Simulation summary

At the EAM (force field) level, Au₂PdTi [Pmmn, No. 59] shows a lowest zone-centre optic mode frequency (negative when imaginary) of 53.43 cm-1.

According to DFT (r2SCAN), ordered Sn₀.₂₅Ge₀.₁₂₅Si₀.₆₂₅ [P4̄2m, No. 111] (+1.5% uniaxial strain along [110]) has a ⟨ε⊥⟩ of -0.313 %.

At the PET-OMAD-S (machine-learned potential) level, rhombohedral germanium(II) telluride (-1.6% biaxial strain in the (10-10) plane) shows an atomic volume of 26 Å³ per atom. Measurements on unstrained GeTe (Fm-3m) find a volume of 27.27 Å³/atom (diffraction).

According to DFT (LDA), Hg2PbGeP4 [I-4] has an atomic volume of 23 Å³ per atom.

At the hybrid DFT (HSE06) level, PtTe₅ [Cmmm, No. 65] (remark: doubtful: it includes the strain energy of another functional's geometry) shows a formation energy per atom of -0.1 eV/atom.

According to rSCAN, AlPS4 [I-4] has a formation energy per atom of -0.7 eV/atom.

At the PBEsol+DMFT level, C₂NTiV₂ [C2, No. 5] shows a largest long-lived d-shell local moment in the paramagnetic state of 0.232 μ_B, a maximum short-time (τ = 0) d-shell moment of 1.750 μ_B and a m*/m_band of 1.266.

According to hybrid DFT (HSE06), IrLuSi₃ [I4mm, No. 107] has a formation energy per atom of -0.8 eV/atom.

At the DFT (r2SCAN) level, stannite-type copper cadmium tin sulphide (+1.2% uniaxial strain along [001]) shows a ⟨ε⊥⟩ of -0.460 %.

At the hybrid DFT (HSE06) level, ordered AlP₀.₆₂₅Sb₀.₃₇₅ [Pm, No. 6] (+1.5% biaxial strain in the (010) plane) shows an a of 6.724 Å, a b of 4.001 Å, a lattice parameter c of 14.25 Å, a density ρ of 3.188 g cm⁻³, an average nearest-neighbor distance of 2.445 Å and a shortest Sb–neighbor distance in the first coordination shell of 2.597 Å.

According to PET-OMat-S (machine-learned potential), ordered Mg₀.₅Cd₀.₅Te [Pmc2₁, No. 26] has an atomic volume of 35 Å³ per atom.

According to HISS, CGeSiSn [Cc, No. 9] has an atomic volume of 17 Å³ per atom.